rutile (titanium dioxide), (110)-oriented surface, thickness t = 13.0 Å by HSE06 -> valence band maximum below the vacuum level 8.35 eV [experiment: ionisation energy = 8 eV ((110) face)]